First-principles data

With HSE06+D3, we obtain for NbSe2I2 in P-1 a computed direct band gap of 1.74 eV, a mass per unit volume of 5.99 g/cm³ and an energy above the convex hull of competing phases of -42 meV atom⁻¹.
Calculations on rhombohedral NaInI2 in R-3m, No. 166 with r²SCAN yield a computed direct band gap of 2.63 eV.
Calculations on cubic CaY2O4 in Fd-3m, No. 227 with HSE06 yield a computed direct band gap of 5.92 eV.
When Ge2SeS (alloy, Pnma) is measured, the smallest direct gap is 1.38 eV (polarised absorption and photoreflectance). Calculations on monoclinic Ge2SeS in P21/m, No. 11 with HSE06 yield a computed direct band gap of 1.64 eV.
Calculations on monoclinic CuScSe2 in C2/m, No. 12 with HSE06 yield a computed direct band gap of 1.61 eV.
With HSE06, we obtain for trigonal NaAgSc2O4 in P-3m1, No. 164 a computed direct band gap of 4.48 eV and a mass per unit volume of 4.64 g/cm³.
Calculations on Ca3Mg2Bi2Te2 in R-3m with HSE06 yield a computed direct band gap of 2.03 eV.
With HSE06, we obtain for orthorhombic CsPb2Cl5 in Cmmm, No. 65 a computed direct band gap of 3.17 eV.
With HSE06, we obtain for K2ZrTeO6 in Fm-3m a computed direct band gap of 4.27 eV.
With HSE06, we obtain for tetragonal TlLaOF2 in P4/nmm, No. 129 a computed direct band gap of 3.55 eV.
In the lab, In2TiO5 (Pnma) shows a density of 6.25 g/cm³ (measured density). Calculations on orthorhombic In2TiO5 (indium titanate) in Pnma, No. 62 with r2SCANh yield a computed direct band gap of 3.64 eV and a mass per unit volume of 6.30 g/cm³.
With HSE06, we obtain for monoclinic Li5SiN3 in C2/m, No. 12 a computed direct band gap of 3.61 eV.
Calculations on Ba4Ag3F11 in R3m with HSE06 yield a computed direct band gap of 2.73 eV.
Calculations on triclinic Na4GeO4 (sodium orthogermanate) in P-1, No. 2 with HSE06 yield a computed direct band gap of 4.75 eV.
With HSE06, we obtain for monoclinic NbMoO5Cl in P21/m, No. 11 a computed direct band gap of 2.99 eV.
In experiments on CuAlBr4 (P-42c), the optical gap is 4.39 eV (powder, diffuse reflectance onset). Calculations on tetragonal CuAlBr4 (cuprous aluminum tetrabromide) in P-42c, No. 112 with HSE06 yield a computed direct band gap of 4.10 eV.
With HSE06+D3, we obtain for AgCuI2 in P-3m1 a computed direct band gap of 2.57 eV, a mass per unit volume of 6.29 g/cm³ and an energy above the convex hull of competing phases of 59 meV atom⁻¹.
With rev-vdW-DF2, we obtain for trigonal ScWReO8 in P3m1, No. 156 a computed direct band gap of 3.19 eV.
Calculations on tetragonal AlAsO4 (aluminum orthoarsenate) in I41md, No. 109 with HSE06 yield a computed direct band gap of 2.94 eV.
Calculations on rhombohedral RbYSe2 in R-3m, No. 166 with HSE06 yield a computed direct band gap of 3.62 eV.
Calculations on zircon-type cerium(IV) orthosilicate with HSE06 yield a computed direct band gap of 3.23 eV.
With HSE06, we obtain for tetragonal Zn4SiTe6 in P-42m, No. 111 a computed direct band gap of 1.59 eV.
Calculations on orthorhombic AlSbO4 (aluminium antimonate) in Cmmm, No. 65 with HSE06 yield a computed direct band gap of 3.47 eV.
Calculations on orthorhombic AgTaS3 in Cmcm, No. 63 with HSE06 yield a computed direct band gap of 0.81 eV and a computed SOC-corrected band gap of 0.41 eV.